NbTaGa2N4 (P3m1), ordering with P3m1 symmetry, 10% of pairs unlike by LAK (remark: doubtful: it includes the strain energy of another functional's geometry) -> energy relative to the P-6m2 order with 40% unlike pairs 107.0 meV/atom
BaPbSn2O6 (P4/mmm), on the lattice of BaPbTi2O6 by r2SCAN (remark: doubtful) -> hole mass (harmonic mean over directions) 0.924 m_e
Mn3Mo5Zr4 (P6_3/mmc) by PBE -> lattice constant a 5.294 Å, lattice constant c 16.82 Å
alpha-NiMoO4 (C2/m) by r2SCAN -> largest spin moment on one atom 1.680 μB [observed: ordered moment = 1.45 μB (for Ni, 1.5 K, neutron powder diffraction)]
Co2Mo (Fd-3m), under uniaxial strain of +0.75% in the [001] direction by MACE-MPA-0 (machine-learned potential) -> volume 12 Å³/atom
Al2TlP3 (I-4m2) by PET-OMat-S (machine-learned potential) -> elastic constant C44 49.97 GPa, Poisson's ratio (Hill average) 0.270, longitudinal speed of sound in a polycrystal 5.298 km/s, transverse speed of sound in a polycrystal 2.972 km/s, elastic Debye temperature 346.2 K
ScYSi2O7 (C2), on the lattice of ScInSi2O7 by r2SCAN -> electron effective mass 1.91 m_e
Y3Na3Se5S (Cm) by CHGNet 0.3.0 (machine-learned potential) -> volume 26 Å³/atom
Sn2Ge2SeTe3 (Pm), (001) biaxial strain, ε = -0.5% by r2SCAN+rVV10 -> lattice constant b 4.173 Å, lattice constant c 11.88 Å, density 6.065 g/cm³, mean distance to the nearest neighbour 2.722 Å, shortest distance from Se to its first shell of neighbours 2.513 Å, longest distance from Se to its first shell of neighbours 2.790 Å
SnHfSiO6 (P2), +1.5% uniaxial strain along [010] by LDA -> volume 20 Å³/atom
wurtzite aluminum arsenide by PBEsol (remark: doubtful) -> volume 23 Å³/atom [observed: AlAs (F-43m): volume = 22.67 Å³/atom (diffraction)]
KLaSn2O6 (P4/mmm), +1% biaxial strain in the (110) plane by BLYP+D3(BJ) -> calculated smallest direct gap 1.116 eV